Within CHGNet 0.3.0 (machine-learned potential), rhombohedral germanium telluride ((11-20)-plane biaxial strain: +3%) (remark: doubtful) is found to have a mean atomic volume of 28 A^3/atom. Measurements on unstrained GeTe (Fm-3m) find a volume of 27.27 Å³/atom (diffraction).

HgS (P63mc) was studied in PET-OMAD-S (machine-learned potential), where its mean atomic volume equals 25 A^3/atom. Experimentally, HgS (F-43m) has a volume of 25.05 Å³/atom (diffraction).